Calculated properties

Si3Ge5 (P-43m) by DFT-PBE → computed min. direct gap 0.550 eV
3C-SiC (F-43m) by DFT-r2SCAN → computed min. direct gap 5.061 eV; vs measured: smallest direct gap 6.0 eV (cubic, 300 K)
Sn2PtS5Se (P3m1), -0.5% uniaxial deformation along [0001] by DFT (LDA) → computed min. direct gap 1.190 eV
Ge5SiN8 (I-4), -1.2% biaxial strain parallel to (001) by DFT (LDA) → computed min. direct gap 2.592 eV
rock-salt CsF (Fm-3m) by DFT-PBEsol → computed min. direct gap 5.614 eV
In3GaTeSe3 (Pm) by PBEsol+D3 → computed min. direct gap 0.273 eV
Sn3Si3N8 (Pm), under biaxial strain of +2.4% in the (010) plane, other dimensions fixed by DFT-PBEsol → computed min. direct gap 1.090 eV
LaYGa2O6 (R32), in the unit cell of LaYAl2O6 by DFT-PBE → computed min. direct gap 4.976 eV
InS, atomically thin sheet, -0.75% in-plane uniaxial strain perpendicular to the shortest lattice vector by DFT-PBEsol → computed min. direct gap 2.082 eV
YAl2N3 (Cmc2_1), -1% uniaxial deformation along [010] by HSE06@PBE → computed min. direct gap 3.791 eV
příbramite (CuSbSe2) (Pnma), +3% biaxial strain in the (001) plane by revPBE → computed min. direct gap 0.401 eV
CaSnZr2O6 (Pmm2), on the lattice of SrSnZr2O6 by WC → computed min. direct gap 2.837 eV
La2S2Te (I4/mmm), under 4 GPa pressure by HSE06@PBE → computed min. direct gap 1.804 eV
stishovite (SiO2), under 9 GPa pressure by GW (G0W0@PBE) → computed min. direct gap 8.335 eV; vs measured: SiO2 (P42/mnm) at ambient pressure: optical gap 8.75 eV (single crystal, 290 K, optical absorption threshold)
W3MoSe8 (Pmm2) by GW (G0W0@PBE) → computed min. direct gap 1.357 eV
CdZnSeTe (P3m1) by RPBE (remark: doubtful: the gap is so narrow that the bands may be crossed or inverted) → computed min. direct gap 0.027 eV